First-principles data

When the (100) surface plane of Mg₅CdO₆ (#12) (4.6 Å film) is calculated with DFT-PBE, the electron work function is 3.8 eV. Experimentally, TiSi2 (Fddd) has a work function of 3.95 eV. We ran DFT-PBEsol on the (010) surface plane of C54 TiSi₂ (10.2 Å film) and found that its electron work function is 4.6 eV. When the (11-20) surface of CoCuSi4 (R-3m) (3.9 Å film) is calculated with BLYP, the electron work function is 4.0 eV. We ran DFT-PBE on the (112̄0) surface plane of WMoN₂ (#156) (5.8 Å film) and found that its electron work function is 3.9 eV. When substitutional Pb on the Sb site (Pb_Sb) (site 1 of 2) in a sheet of Bi₂Sb₂S₃Te₃ (1 in 4) is calculated with DFT-HSE06, the electron work function is 5.9 eV. When the (100) surface plane of Zr₂Ti₂NbN₅ (#12) (17.9 Å film) is calculated with DFT-PBEsol, the electron work function is 3.7 eV. When the (112̄0) surface plane of TaP (#187) (10.0 Å film) is calculated with DFT-PBEsol, the electron work function is 3.9 eV. When the (001) surface plane of Al₂Cu (#71) (4.1 Å film) is calculated with DFT-PBE, the electron work function is 4.4 eV. When a sheet of CuNi3I8 (C2/m) (1 layer) is calculated with r2SCAN+rVV10, the electron work function is 5.7 eV. We ran optB86b-vdW on a nanosheet of SnWS₂Se₂ and found that its electron work function is 5.9 eV. When the (001) surface plane of Ag₂In₅ (#12) (21.3 Å film) is calculated with DFT-r2SCAN, the electron work function is 4.0 eV. We ran WC on the (010) surface plane of CoAgSn₂ (#31) (20.7 Å film) and found that its electron work function is 4.4 eV. When the (110) surface of Pt (Fm-3m) is measured, the work function is 5.4 eV ((110) face). When the (110) surface plane of Pt (12.6 Å film) is calculated with DFT-PBE, the electron work function is 5.3 eV. When the (001) surface plane of β-SbO₂ (#15) (9.2 Å film) is calculated with PW91, the electron work function is 5.1 eV. When the (11-20) surface of ThCd2 (P6/mmm) (12.6 Å film) is calculated with DFT-PBEsol, the electron work function is 4.0 eV. When the (111) surface plane of IrSi₂ (#225) (9.8 Å film) is calculated with vdW-DF-C09, the electron work function is 5.1 eV.